DFT results

Compound, Space group, Case, Method, Formation energy [eV/atom], expt.
V₂CuNaO₆, I222, -, r2SCAN, -2.15, -
Zr₃Sc₂Si₄, P2₁/c, -, PBE, -0.84, -
SnTiF₈, P2, -, r2SCAN+rVV10, -3.10, -
pretulite (scandium phosphate), -, -, PBE, -2.87, -
LuAgS2, I41md, -, r2SCAN, -1.49, -
Ta2CrCo3Sb3, Imm2, -, PBE, -0.19, -
L12 PtFe₃, Pm3̄m, -, PBE, -0.07, -
Ir₃OsLi₂, P6₃/mmc, -, r2SCAN, -0.06, -
BiRe2O6, C2/c, -, r2SCAN, -1.61, -
CsNa5As2, P3m1, -, r2SCAN, -0.50, -
PtBaAs₂, Cmcm, -, r2SCAN+rVV10, -0.96, -
ReW₃Hf₂, P6₃/mmc, -, r2SCAN, -0.24, -
MgSiF6, Fm-3m, -, r2SCAN, -3.61, -
Cs₂Li₂O₄H₂, Immm, -, r2SCAN, -1.42, -
Mo₃TlSe₃, P6₃/m, -, PBEsol, -0.49, -
K2MgSc2S5, R3m, -, r2SCAN+rVV10, -1.95, -
Zn₈MgP₆, C2/m, spin polarization neglected, r2SCAN, -0.26, -
TlCrS2, R-3m, -, r2SCAN+rVV10, -0.84, -
NiMn12Cl26, P-3, -, r2SCAN+U, -1.57, -
tin monosulfide, Pmn2₁, -, r2SCAN+rVV10, -0.47, "SnS (Pnma): formation enthalpy = -110 kJ/mol, or -0.57 eV/atom (298 K, thermochemical tables)"
VSnNaO₄, Imma, -, r2SCAN, -2.13, -
RhNbGe, Pnma, -, PBE, -0.62, -
PdNiMn₂, I4/mmm, -, r2SCAN, -0.37, -
AlNiCe, P6̄2m, -, r2SCAN, -0.55, -